DFT results

PBEsol predicts that a (112̄0) slab of ordered CaAuP₀.₅Sb₀.₅ (#156) (film thickness 4.4 Å) has a mean distance to the nearest neighbour of 2.645 Å, a distance between the film's outermost nuclei of 3.802 Å and a shortest distance between two atoms of 2.477 Å.
PBEsol predicts that a (010) slab of ordered Hg₀.₅Zn₀.₅Se (#8) (film thickness 4.1 Å) has a surface energy of 0.23 J/m².
As measured, U2N2Te (I4/mmm) has a volume of 19.80 Å³/atom (diffraction). LDA predicts that U₂N₂Te (#139) has a volume of 17.7 Å³ per atom.
PBEsol predicts that iron substituting for gold (Fe_Au) (next to 9 Au and 3 Sn) in ζ′-SnAu₅ (on 1 of 20 sublattice sites) has a substitution energy of 0.89 eV.
PBEsol+D3(BJ) predicts that In₃Se₂S₂ (#12) has a calculated band gap of 0.00 eV.
HSE06 predicts that a (100) slab of barium indium telluride (BaIn₂Te₄) (#125) (film thickness 12.7 Å) has a calculated band gap of 1.95 eV.
optB88-vdW gives a (010) slab of ordered Cd₀.₅Zn₀.₅Se₀.₅Te₀.₅ (#9) (film thickness 8.6 Å) an electron affinity of 3.98 eV.
PBEsol predicts that a neutral Ga vacancy in Sc4RuCu2Ga (R-3m) (32-atom cell) has a density of states within about 0.4 eV of the Fermi level of 0.684 states/eV per atom.